How well do first-principles methods describe C14H10N2 (P21/c)?

Volume. Calculations give 9.019 Å³/atom with rVV10, 8.489 Å³/atom with PBEsol+D3, 8.744 Å³/atom with SCAN+rVV10, 9.084 Å³/atom with r2SCAN+D3(BJ)-ATM, 9.024 Å³/atom with r2SCAN+D4, 8.88 Å³/atom with r2SCAN+rVV10, 8.955 Å³/atom with r2SCAN+D3(BJ) and 9.148 Å³/atom with HSE06+D3(BJ). In the lab it is 9.51 Å³/atom (296 K, diffraction).